DFT results

MnP-type nickel monosilicide (Pnma), (001)-plane biaxial strain: +2%
functional: DFT-PBE
lattice constant a: 5.302 angstrom
unit cell dimension b: 3.405 angstrom
c lattice constant: 5.538 angstrom
ρ: 5.766 g/cm^3
avg. NN distance r_NN: 2.303 angstrom
shortest center-to-vertex distance in the Si coordination polyhedron: 2.303 angstrom
lab value: NiSi (Pnma): a = 5.182, b = 3.334, c = 5.619 Å (powder X-ray diffraction, on the paper's own axes); unstrained NiSi (B31 (MnP type), Pnma): density = 5.86 g/cm³

YMn4C4 (P42/nmc)
functional: DFT-PBE
ΔE_f: 0.08 eV per atom

CsK2 (P63/mmc), (0001)-plane biaxial strain: -3%
functional: MACE-MPA-0 (machine-learned potential)
volume: 84.1 Å3/atom

Sr2RuSnO6 (C2/m), uniaxially strained by +3% along [001]
functional: DFT-PBE
average DOS within approximately ±0.2 eV of the Fermi level: 0.502 states/eV per atom
spin polarisation in the vicinity of the Fermi level: -99.75 %
largest on-site spin moment: 1.397 Bohr magnetons
E(ε) − E(0): 6.995 meV per atom
uniaxial stress (tension positive): 5.897 GPa